Computed values

Crystal & Space group & Case & Method & Volume [Å³ per atom] & lab value \\
\hline
IrAg7 & Fm-3m & - & BEEF-vdW & 17.8 & - \\
In4Al2PSb5 & P3m1 & +1.5% biaxial strain in the (0001) plane & HSE06 & 32.1 & - \\
Ga$_2$Na$_2$S$_2$TeSe & Pm, No. 6 & - & r2SCAN & 27.8 & - \\
GaIn$_3$P$_3$As & Amm2, No. 38 & +1% (001) biaxial strain & HSE06 & 25.2 & - \\
W$_2$P$_3$ & P-6m2, No. 187 & - & PBEsol & 15.4 & - \\
KICl$_2$ & P6$_3$/mmc, No. 194 & - & r2SCAN & 41.8 & KICl2 (P21/c): volume = 33.47 Å³/atom (diffraction) \\
MoWGeSi$_3$ & P4/mmm, No. 123 & - & PET-OMAD-S (machine-learned potential) & 13.7 & - \\
W$_2$MoN$_6$ & C222, No. 21 & at 1 GPa & PET-OMat-S (machine-learned potential) & 20.9 & - \\